Simulation summary

| Formula | Symmetry | Case | Method | Remark | Result | measured |
|---|---|---|---|---|---|---|
| TaSiC2 | R3m | - | GGA-PBEsol | - | formation energy per atom 0.09 eV/atom | - |
| magnesium acetylide | C2/c | - | RPBE | - | lowest Γ-point phonon frequency excluding acoustic modes (imaginary reported as negative) 102.1 cm⁻¹ | - |
| demicheleite-(Br) (bismuth sulfobromide) | - | +3.6% uniaxial strain along [010] | LDA | - | calculated bandgap 1.64 eV | unstrained BiSBr (Pnma): band gap 1.95 eV (experimental value quoted from Springer Materials) |
| BaSrTi2O6 | Pm | at 4 GPa | PBE0 | - | calculated bandgap 4.23 eV | Ba0.5Sr0.5TiO3 (alloy, Pm-3m): optical gap 3.05 eV (film, spin-coated at 5500 rpm on Si, annealed at 850 C, Tauc plot from reflectance) |
| Li3In2CoO6 | C2/m | - | LDA | doubtful | electron band mass 2.22 m0 | - |
| TiSn2S5Se | P3m1 | +2.25% uniaxial strain along [0001] | MACE-MPA-0+D3(BJ) (machine-learned potential) | - | strain energy 1.109 meV per atom; σ_uniaxial (tensile > 0) 0.710 GPa | - |
| bct tin | I4/mmm | - | GGA-PBEsol | - | mass per unit volume 7.521 g/cm^3; average nearest-neighbor distance 3.269 Å; cell parameter a 3.511 Å; ⟨d⟩ from the Sn site to its 12 NNs 3.350 Å | a = 3.182, c = 5.831 Å (diffraction); Sn (white tin (β, body-centred tetragonal), I41/amd): density 7.3 g/cm³ |
| Ti2BiAlO6 | P4/mmm | at 5 GPa | r²SCAN | - | cell parameter a 3.872 Å; c 7.746 Å; mass per unit volume 6.114 g/cm^3; average nearest-neighbor distance 2.083 Å; smallest first-neighbour distance of titanium 1.906 Å; distance from Ti to its farthest first-shell neighbor 1.967 Å | - |
| Bi3Se4 | R-3m | +0.8% uniaxial strain along [1-100] | PBE+D3(BJ) | - | c 36.83 Å; mass per unit volume 7.903 g/cm^3; average nearest-neighbor distance 2.909 Å; smallest first-neighbour distance of selenium 2.862 Å; distance from Se to its farthest first-shell neighbor 3.148 Å; mean transverse normal strain -0.405 % | unstrained Bi3Se4 (rhombohedral, related to tetradymite, R-3m): a = 4.23, c = 40.5 Å (hexagonal axes, electron diffraction) |
| HfCoGe2Si2 | R3m | - | GGA-PBE | - | formation energy per atom -0.29 eV/atom | - |
| hcp zinc | P63/mmc | - | GGA-PBEsol | - | mass per unit volume 7.802 g/cm^3; average nearest-neighbor distance 2.678 Å | density 7.14 g/cm³ (hexagonal close-packed) |
| PbSi4C5 | R3m | - | WC | - | reciprocal of the direction-averaged inverse hole effective mass 0.618 m0 | - |
| Sn2CGe | R3m | +2% uniaxial strain along [1-100], other dimensions held | LDA | - | density of states within about 0.2 eV of the Fermi energy 0.165 states/eV per atom; mean Fermi speed 4.276 10⁵ m/s; strain energy 3.122 meV per atom; σ_uniaxial (tensile > 0) 2.276 GPa | - |
| V2PBr | Amm2 | at 5 GPa | GGA-PBE | - | cell volume per atom 15.6 Å3/atom | - |
| W2Mg3 | Fmmm | - | RPBE | - | density of states within about 0.2 eV of the Fermi energy 0.480 states/eV per atom | - |
| TbCo3Ga2 | P6/mmm | - | GGA-PBE | - | cell volume per atom 14.9 Å3/atom | - |
| Pb3ZrTi2O9 | P4mm | - | GGA-PBE | - | cell volume per atom 14.4 Å3/atom | - |
| VCuI2F | C2/m | - | GGA-PBEsol | - | cell volume per atom 22.4 Å3/atom | - |
| Cd5HgS3Te3 | P3m1 | -1% biaxial strain in the (11-20) plane | r²SCAN | - | (11-20) out-of-plane strain 1.171 % | - |
| tetragonal LaOF | P4/nmm | - | HSE06@PBE | - | calculated bandgap 6.75 eV | - |
| MgZn2S3 | P3m1 | +1% biaxial strain in the (0001) plane | PBE0 | - | calculated bandgap 4.40 eV | - |
| HfWO5 | Pmm2 | at 8 GPa | r²SCAN | - | cell volume per atom 13.5 Å3/atom | - |
| Ba2HgAl2O6 | R-3m | - | MACE-MPA-0 (machine-learned potential) | - | formation energy per atom -2.26 eV/atom | - |
| AlB2N2P | Cm | - | PET-MAD-S 1.6+D3(BJ) (machine-learned potential) | without LO-TO splitting | ω_max(Γ) 1404 cm⁻¹ | - |
| cadmium chloride | - | two-dimensional crystal, +2% uniaxial strain in its plane, at right angles to a shortest lattice vector | GGA-PBE | - | E_vac − E_CBM 4.20 eV | - |
| CLLC | Fm-3m | on the lattice of Cs2LiYCl6 | GGA-PBEsol | doubtful | electron band mass 2.34 m0 | - |
| Y2InN3 | P-3m1 | - | r²SCAN | - | lowest Γ-point phonon frequency excluding acoustic modes (imaginary reported as negative) 96.37 cm⁻¹ | - |
| CuInI3Br | Cm | - | PBE+D3(BJ) | - | mass per unit volume 5.586 g/cm^3; average nearest-neighbor distance 2.738 Å; cell parameter a 13.33 Å; b-axis length 4.047 Å; c 7.142 Å; interaxial angle β in the conventional cell 99.51 ° | - |
| silver chromium diselenide | R3m | +1% biaxial strain in the (0001) plane | GGA-PBE | - | cell volume per atom 21.7 Å3/atom | unstrained AgCrSe2 (R3m): volume 20.74 Å³/atom (300 K, diffraction) |
| W2Mo2S3Se5 | Cm | +1% biaxial strain in the (100) plane | PBE+D3(BJ) | - | cell volume per atom 19.2 Å3/atom | - |
| A-lanthanum oxide | - | - | GW (G₀W₀@PBE) | - | calculated lowest direct bandgap 5.318 eV | La2O3 (C-form, Ia-3): optical gap 5.6 eV (film, onset of strong absorption, UV absorption edge) |
| PtNiAl3 | P3m1 | +1.6% uniaxial strain along [1-100], other dimensions held | GGA-PBE | - | calculated bandgap 0.00 eV | - |